| compound | symmetry | system | method | remark | formation energy [eV per atom] | measured |
|---|---|---|---|---|---|---|
| SnRbCsI6 | F-43m | - | MACE-MPA-0 (machine-learned potential) | - | -1.07 | - |
| Zn3H4O5 | P-3m1 | - | rev-vdW-DF2 | - | -1.24 | - |
| low clinoenstatite magnesium metasilicate | - | - | PBEsol | - | -2.88 | formation enthalpy -1550 kJ/mol (298 K, Kubaschewski's thermochemical tables) |
| ordered Pd2Ge0.5Sn0.5 | P-6m2 | - | MACE-MPA-0 (machine-learned potential) | - | -0.44 | - |
| ReWS3Se | P3m1 | - | revPBE | doubtful: it includes the strain energy of another functional's geometry | -0.37 | - |
| InScN2 | P3m1 | P3m1 order with 12% unlike pairs | PET-MAD-S 1.6 (machine-learned potential) | - | -1.05 | - |
| ordered Hf0.6Ti0.4N | I4/mmm | - | PBEsol | - | -1.93 | - |
| WC-type molybdenum mononitride | P-6m2 | - | LDA | - | -0.76 | MoN (phase not stated): formation enthalpy -17 kcal/mol |
| BiIn2Au3 | C2/m | - | WC | - | 0.00 | - |
| BaHfCCl | R3m | - | revTPSS | doubtful: it includes the strain energy of another functional's geometry | -0.89 | - |
| GeGa2Sb2Te7 | P-3m1 | - | PBE | doubtful: it includes the strain energy of another functional's geometry | -0.13 | - |
| ordered Sn0.5Ge0.5O2 | Pnc2 | - | PBEsol | - | -1.71 | - |
| Hf3Ge3N8 | C2 | - | PBE | - | -0.64 | - |
| ordered GaSe0.75S0.25 | P3m1 | - | PET-OMAD-S+D3(BJ) (machine-learned potential) | - | -0.56 | - |
| ordered In0.5Ga0.5S | I222 | - | PBE | - | -0.57 | - |
| LuYSc2O6 | R32 | - | r2SCAN | - | -3.76 | - |
| NaLiGe4O6 | P-3m1 | - | revPBE | doubtful: it includes the strain energy of another functional's geometry | -1.07 | - |
| In2NBr | P-6m2 | - | rVV10 | - | -0.09 | - |
| Fe3Bi4O6F6 | I-43m | - | PBE+U | - | -2.09 | - |
| Ag2MgSiO4 | P-3m1 | - | PBE | - | -1.26 | - |
| SrV2GeO6 | Cc | - | PBE+U | - | -2.58 | - |
| Cr2Au6O8BrCl | P4mm | - | LDA | - | -0.66 | - |
| NbInO2S2 | P2_1 | - | PBE | doubtful: it includes the strain energy of another functional's geometry | -1.46 | - |
| MoVS4 | C2/m | - | LDA | - | -0.95 | - |